Computed values

Ba2H3Br (P-3m1) by r2SCAN, at 300 K with vibrations → volume at 300 K with vibrations by r2SCAN 22.63 Å³ per atom; vs experiment: volume = 21.56 Å³/atom (diffraction)
Na3BiO3 (I-43m) by HSE06 hybrid DFT → calculated least direct gap 4.18 eV
La2MgIr3 (R-3m) by DFT (PBE) → net moment 0.0 μB/atom
Cs3K(TeO3)2 (P-3m1) by r2SCAN+rVV10 → density 4.55 g/cm³, energy above competing phases -4 meV/atom, cohesive energy 3.79 eV/atom